First-principles data

When MnAgSi (space group F-43m, No. 216) is calculated with DFT (PBEsol), the density of states within about 0.2 eV of the Fermi energy is 0.237 states/eV per atom, the average Fermi velocity is 8.811 10⁵ m/s, the degree of spin polarisation around EF is 66.28 % and the largest atomic spin magnetic moment is 3.776 μ_B.
We ran DFT (PBEsol) on PtAs2O6 (space group P-31m, No. 162) and found that its density of states within about 0.2 eV of the Fermi energy is 0.362 states/eV per atom.
We ran DFT (PBEsol) on AlCu2Co (space group Immm, No. 71) (ε_biax = -0.75% in the (001) plane) and found that its density of states within about 0.2 eV of the Fermi energy is 0.670 states/eV per atom, its average Fermi velocity is 3.426 10⁵ m/s, its energy relative to the unstrained structure is 1.656 meV per atom and its mean in-plane normal stress in the tension-positive convention is -2.954 GPa.
When TiMo2NiSi4 (space group Pm) (-3% uniaxial strain along [100]) is calculated with rev-vdW-DF2, the density of states within about 0.2 eV of the Fermi energy is 0.480 states/eV per atom.
We ran r2SCAN+rVV10 on B2 ruthenium aluminide (-1.6% uniaxial strain parallel to [001]) and found that its density of states within about 0.2 eV of the Fermi energy is 0.742 states/eV per atom, its average Fermi velocity is 5.884 10⁵ m/s, its energy relative to the unstrained structure is 2.847 meV per atom and its σ_uniaxial (tensile > 0) is -4.257 GPa.
When La2FeO4 (space group I4/mmm) is calculated with r2SCAN meta-GGA, the density of states within about 0.2 eV of the Fermi energy is 0.245 states/eV per atom, the degree of spin polarisation around EF is -52.47 % and the largest atomic spin magnetic moment is 3.239 μ_B.
We ran DFT (PBE) on HgCdTe2 (space group P4/mmm, No. 123) (-0.75% uniaxial strain parallel to [001]) and found that its density of states within about 0.2 eV of the Fermi energy is 0.450 states/eV per atom.
We ran DFT (PBE) on L12 Tl3Y (remark: doubtful) and found that its density of states within about 0.2 eV of the Fermi energy is 0.497 states/eV per atom.
When CSi3 (space group P3m1, No. 156) is calculated with TPSS, the density of states within about 0.2 eV of the Fermi energy is 0.209 states/eV per atom and the average Fermi velocity is 5.210 10⁵ m/s.
We ran revTPSS on TaTiSiGe (space group Pmmm, No. 47) (ε_biax = -3% in the (010) plane) and found that its density of states within about 0.2 eV of the Fermi energy is 0.433 states/eV per atom.
When AlTc2 (space group I4/mmm, No. 139) (-2.25% uniaxial deformation along [001], cell otherwise fixed) is calculated with r2SCAN meta-GGA, the density of states within about 0.2 eV of the Fermi energy is 0.517 states/eV per atom, the average Fermi velocity is 4.601 10⁵ m/s, the energy relative to the unstrained structure is 8.036 meV per atom and the σ_uniaxial (tensile > 0) is -7.701 GPa.
When cubic perovskite barium ruthenate is calculated with DFT (PBE) (remark: doubtful), the density of states within about 0.2 eV of the Fermi energy is 0.578 states/eV per atom and the largest atomic spin magnetic moment is 0.888 μ_B.
We ran LDA+SOC on Pd2YSi2 (space group I4/mmm, No. 139) (keeping the YNi2Si2 lattice) and found that its density of states within about 0.2 eV of the Fermi energy is 0.446 states/eV per atom.
We ran SCAN on SnSi3 (space group Pmma, No. 51) (keeping the GeSi3 lattice) and found that its density of states within about 0.2 eV of the Fermi energy is 0.088 states/eV per atom.
When PtMoS4 (space group C2/m, No. 12) is calculated with r2SCAN meta-GGA, the density of states within about 0.2 eV of the Fermi energy is 0.500 states/eV per atom.
We ran r2SCAN meta-GGA on Sn3SiC2 (space group P3m1, No. 156) and found that its density of states within about 0.2 eV of the Fermi energy is 0.261 states/eV per atom.
We ran WC on Nb3Sb (space group Pm-3n) (remark: doubtful) and found that its density of states within about 0.2 eV of the Fermi energy is 0.485 states/eV per atom.
When HfTe2 (space group P-3m1) is calculated with r2SCAN+rVV10, the density of states within about 0.2 eV of the Fermi energy is 0.151 states/eV per atom and the average Fermi velocity is 3.794 10⁵ m/s.
We ran DFT (PBEsol) on L10 CuNi (space group P4/mmm, No. 123) (remark: doubtful) and found that its density of states within about 0.2 eV of the Fermi energy is 1.142 states/eV per atom.
When AgPb3 (space group I4/mmm) (+1.5% biaxial strain in the (100) plane, other dimensions held) is calculated with DFT (PBE), the density of states within about 0.2 eV of the Fermi energy is 0.439 states/eV per atom, the average Fermi velocity is 9.401 10⁵ m/s, the energy relative to the unstrained structure is 3.722 meV per atom and the mean in-plane normal stress in the tension-positive convention is 1.262 GPa.
When AlGa (space group Pm-3m, No. 221) is calculated with DFT (PBEsol), the density of states within about 0.2 eV of the Fermi energy is 0.402 states/eV per atom, the average Fermi velocity is 16.16 10⁵ m/s and the total-energy difference E − E_Cmmm is 62.29 meV per atom.
We ran DFT (PBEsol) on PbGe7 (space group P3m1) and found that its density of states within about 0.2 eV of the Fermi energy is 0.153 states/eV per atom.
We ran r2SCAN meta-GGA on hexagonal close-packed ruthenium (ε_biax = +1% in the (0001) plane) and found that its density of states within about 0.2 eV of the Fermi energy is 0.740 states/eV per atom and its average Fermi velocity is 7.166 10⁵ m/s.
When FeB-type lanthanum monosilicide is calculated with DFT (PBEsol), the density of states within about 0.2 eV of the Fermi energy is 0.894 states/eV per atom and the melting temperature is 1649 K. In the lab, LaSi (Pnma) shows a melting point of 1893 K (polycrystal, differential thermal analysis).
When Sr2TaSnO6 (space group P4/mmm) is calculated with rVV10 (remark: doubtful), the density of states within about 0.2 eV of the Fermi energy is 0.110 states/eV per atom.
We ran DFT (PBEsol) on CoPdCu (space group P-3m1) (+0.75% biaxial strain in the (0001) plane) and found that its density of states within about 0.2 eV of the Fermi energy is 0.947 states/eV per atom, its degree of spin polarisation around EF is -63.19 %, its largest atomic spin magnetic moment is 1.859 μ_B and its energy relative to the unstrained structure is 1.150 meV per atom.
We ran rSCAN on CuSiSb2 (space group P4/mmm, No. 123) and found that its density of states within about 0.2 eV of the Fermi energy is 0.476 states/eV per atom.
When Tl4Ni (space group Im-3m, No. 229) (under 2 GPa pressure) is calculated with DFT (PBEsol) (remark: doubtful), the density of states within about 0.2 eV of the Fermi energy is 0.566 states/eV per atom.
We ran DFT (PBE) on PtSeTe (space group P3m1, No. 156) and found that its density of states within about 0.2 eV of the Fermi energy is 0.323 states/eV per atom.
We ran AM05 on AlB2-type molybdenum diboride (applied [0001]–[11-20] shear of +0.75%) and found that its density of states within about 0.2 eV of the Fermi energy is 0.478 states/eV per atom, its average Fermi velocity is 6.589 10⁵ m/s, its energy relative to the unstrained structure is 0.255 meV per atom and its shear stress is 1.287 GPa.
When nickel (Ni) (space group Fm-3m, No. 225) is calculated with DFT (PBEsol), the density of states within about 0.2 eV of the Fermi energy is 1.626 states/eV per atom, the average Fermi velocity is 2.901 10⁵ m/s, the degree of spin polarisation around EF is -78.80 % and the largest atomic spin magnetic moment is 0.662 μ_B. As measured, Ni (Fm-3m) has an ordered moment of 0.62 μB (for Ni, neutron scattering).
When Ni3Zn3GaSb (space group Amm2) (at 4 GPa) is calculated with LAK, the density of states within about 0.2 eV of the Fermi energy is 0.369 states/eV per atom.